ScCo<sub>3</sub>BeB in No. 191, spin-paired calculation by r²SCAN => calculated electronic band gap 0.00 eV
KFeI<sub>4</sub> in No. 125 by r2SCAN+U => magnetic moment per atom 0.00 μB/atom
HfMn in Pm-3m by GGA-PBE => ρ 12.14 g cm⁻³, energy above the convex hull of competing phases 76 meV per atom, crystal binding energy relative to isolated atoms 5.26 eV per atom, total DOS at the Fermi energy 1.15 per eV per atom
Hf<sub>9</sub>Os<sub>8</sub>Pd<sub>2</sub> in No. 139 by GGA-PBE => magnetic moment per atom 0.00 μB/atom
K2Mn3S4 in Ibam by r2SCAN+rVV10 => ρ 3.01 g cm⁻³, energy above the convex hull of competing phases -51 meV per atom, crystal binding energy relative to isolated atoms 4.02 eV per atom; vs measured: K2Mn3S4 (orthorhombic): density 2.83 g/cm³ (single crystal, X-ray)
TiTa<sub>4</sub>As<sub>3</sub>P<sub>2</sub> in No. 194, spin-paired calculation by r²SCAN => ρ 10.55 g cm⁻³, crystal binding energy relative to isolated atoms 6.04 eV per atom, total DOS at the Fermi energy 0.26 per eV per atom
LiMnCl<sub>3</sub> in No. 161 by r2SCAN+U => magnetic moment per atom 0.00 μB/atom
ZrAuAl in No. 187 by r²SCAN => ρ 9.34 g cm⁻³, energy above the convex hull of competing phases -17 meV per atom, crystal binding energy relative to isolated atoms 4.92 eV per atom, total DOS at the Fermi energy 0.26 per eV per atom
BaBiF<sub>6</sub> in No. 5 by HSE => calculated E<sub>g</sub> (direct) 2.33 eV
CuAu3S2 in R-3m by r²SCAN => ρ 8.54 g cm⁻³, energy above the convex hull of competing phases 36 meV per atom, crystal binding energy relative to isolated atoms 3.46 eV per atom
Sr<sub>2</sub>Sn in No. 225 by r²SCAN => volume 42.8 Å³/atom; vs measured: Sr2Sn (Pnma): volume 37.95 Å³/atom (diffraction)
SrGeF4 in Cmcm by r²SCAN => ρ 4.13 g cm⁻³, energy above the convex hull of competing phases 131 meV per atom, crystal binding energy relative to isolated atoms 4.68 eV per atom
SrPuF<sub>6</sub> in No. 225 by r²SCAN => calculated electronic band gap 1.26 eV
TiCoB3 in Cmcm by r²SCAN => ΔE<sub>f</sub> -0.75 eV per atom
CsCu2F5 in I41md by r2SCAN+rVV10 => magnetic moment per atom 0.00 μB/atom
MnCoSi<sub>4</sub> in No. 123 by r²SCAN => volume 12.6 Å³/atom
lithium zirconium chloride in No. 12, spin-paired calculation by r²SCAN => ρ 2.15 g cm⁻³, crystal binding energy relative to isolated atoms 3.91 eV per atom; vs measured: Li2ZrCl6 (phase not stated): density 2.5 g/cm³ (298 K)
Sb<sub>2</sub>Te in No. 63 by r2SCAN+D4 => ρ 6.23 g cm⁻³, energy above the convex hull of competing phases 100 meV per atom, total DOS at the Fermi energy 0.17 per eV per atom
CuAuSn in No. 139 by r²SCAN => ρ 11.62 g cm⁻³, energy above the convex hull of competing phases 24 meV per atom, crystal binding energy relative to isolated atoms 3.59 eV per atom, total DOS at the Fermi energy 0.29 per eV per atom
Sr2MnWO6 in C2/c by r²SCAN => calculated E<sub>g</sub> (direct) 1.13 eV
Pb<sub>2</sub>MgF<sub>6</sub> in No. 147 by HSE => calculated E<sub>g</sub> (direct) 6.30 eV
alpha-strontium aluminate by r²SCAN => magnetic moment per atom 0.00 μB/atom
WMoNi<sub>2</sub>Si<sub>2</sub> in No. 36 by r²SCAN => shear modulus 151 GPa, elastic modulus 384 GPa
K<sub>2</sub>VO<sub>2</sub>(AsO<sub>4</sub>) in No. 4 by r²SCAN => volume 18.0 Å³/atom